Simulation summary

Q: What does PBE give for RbKMg2F6 (Fm-3m)?
A: The ne − no is 0.000.

Task: estimate the PBEsol result for fcc gold (at 4.5 GPa).
Answer: DOS near EF (about ±0.2 eV) 0.279 states/eV per atom, average vF 13.50 10⁵ m/s, shear modulus (VRH average) 29.08 GPa, VRH Young's modulus 83.26 GPa, elastic stiffness constant C11 222.8 GPa and elastic stiffness constant C12 191.8 GPa
Measurements on Au (Fm-3m) at ambient pressure find a shear modulus of 28.2 GPa (polycrystal) and a Young's modulus of 82.7 GPa (298 K). Measurements on Au (fcc, Fm-3m) at ambient pressure find a C11 of 186 GPa and a C12 of 157 GPa (single crystal, 298 K).

Task: estimate the PBEsol result for BeTe (beryllium telluride) (F-43m).
Answer: cell volume per atom 22 Å3/atom

Q: What does PBEsol give for GaAlPSb (Pmm2) ([010] axis strained by -3.6%, remaining dimensions unchanged)?
A: The mean nearest-neighbor separation is 2.426 Å, the shortest Sb–X distance (X in the first shell) is 2.560 Å and the maximum first-shell bond length around antimony is 2.591 Å.

Q: What does PET-OMAD-S (machine-learned potential) give for CsCl-type ruthenium monosilicide (under uniaxial strain of +1.5% in the [110] direction)?
A: The lowest zone-center optical phonon frequency (negative if imaginary) is 209.1 1/cm.

Q: What does r2SCAN give for OsO2 (osmium(IV) oxide) (P4_2/mnm)?
A: The DOS near EF (about ±0.2 eV) is 0.367 states/eV per atom, the unscreened plasma energy averaged over polarisation directions is 3.421 eV, the free-carrier plasma energy in the ab plane is 3.539 eV, the c-axis Drude plasma frequency is 3.171 eV, the ρ × λ (directional average) is 16.83 10⁻¹⁶ Ω m² and the basal-plane ρλ is 15.68 10⁻¹⁶ Ω m².

Task: estimate the PW91 result for lonsdaleite elemental silicon.
Answer: theoretical electronic band gap 0.6 eV
Experimentally, it has a band gap of 1.2 eV (4-layer polytype, optical transmission).

Task: estimate the MACE-MPA-0+D3(BJ) (machine-learned potential) result for GaBP2 (P3m1) (+1% biaxial strain parallel to (0001)).
Answer: cell volume per atom 15 Å3/atom